Simulation summary

1. Cd5SnSTeSe4 (Cm), lattice parameters set to Pb5SnSTeSe4 values: HSE06 theoretical Eg (direct) 1.617 eV
2. PbCa3O4 (Pm-3m): r2SCAN bulk modulus B 112 GPa
3. Ba2MgAgAl4 (C2/m), uniaxially strained by +0.8% along [010]: PET-OMat-S (machine-learned potential) atomic volume 28.7 Å³ per atom
4. CaRhO6Br (P312): EV93 harmonic average of the effective mass of holes over crystal directions 1.789 m_e
5. MgMn2SeTe2 (Immm): SevenNet-0 (machine-learned potential) (remark: not the ground state) min. optical phonon freq. at Γ (imag. as negative) 62.86 cm⁻¹
6. TlCu3Se2 (C2/m): r2SCAN E_f -0.24 eV per atom
7. As3N5 (C2/c): PBEsol atomic volume 15.4 Å³ per atom
8. ScAgO2 (P63/mmc): PET-MAD-S 1.6 (machine-learned potential) bulk modulus B 130 GPa
9. MnGa2BiO8 (Cmmm): PBEsol net magnetization 0.16 μB per atom
10. NiSi2P3 (Cm): r2SCAN electronic density of states near the Fermi level (within about 0.4 eV) 0.288 states/eV per atom
11. KO3Br (P21/m): PBEsol atomic volume 18.4 Å³ per atom; vs experimental value: KO3Br (R3m): volume = 16.95 Å³/atom (diffraction)
12. tetragonal AISe, +1% equibiaxial strain in (110): LDA atomic volume 27.4 Å³ per atom; vs experimental value: unstrained AgInSe2 (I-42d): volume = 27.00 Å³/atom (diffraction)
13. ordered Mo0.75W0.25Te2 (Imm2), uniaxially strained by -1.6% along [100]: r2SCAN+rVV10 (remark: doubtful) average electron effective mass 0.49 m_e
14. Sr2Pd4ZnGe3 (P-4m2), lattice parameters set to Sr2Pd4ZnSi3 values: HSE06 theoretical bandgap 0.00 eV
15. Ta2WCo9 (R3m): r2SCAN a 5.087 Å, c lattice constant 18.50 Å, ρ_calc 12.93 g/cm^3, average nearest-neighbor distance ⟨dNN⟩ 2.459 Å
16. SrIrRhO6 (P-31m): LDA electronic density of states near the Fermi level (within about 0.4 eV) 0.779 states/eV per atom, maximum atom-resolved spin moment 0.001 μB
17. RhAlCu2 (Pmm2), -3% equibiaxial strain in (001): HSE06 theoretical bandgap 0.00 eV
18. Sn2Te (P63/mmc): r2SCAN+SOC theoretical bandgap 0.00 eV
19. FeCo10Ni (Pmm2): PBEsol longest Co bond length in the first coordination shell 2.483 Å
20. Ir7Zn (Fm-3m): GFN1-xTB (tight binding) min. optical phonon freq. at Γ (imag. as negative) 10.83 cm⁻¹
21. Fe6IrAl (R-3m): PET-OMat-S (machine-learned potential) stiffness matrix element C44 60.03 GPa, ν (Hill average) 0.298, vL (polycrystal) 5.088 km s⁻¹, vt (polycrystal) 2.730 km s⁻¹, Debye temperature ΘD from the average sound velocity 393.4 K
22. MgCd2Sc6In3 (C2/m): r2SCAN+SOC atomic volume 22.2 Å³ per atom
23. ordered TiAuAl0.5In0.5 (P-4m2): r2SCAN (remark: doubtful) average electron effective mass 0.73 m_e
24. xenon (Xe) (Im-3m): LDA atomic volume 50.4 Å³ per atom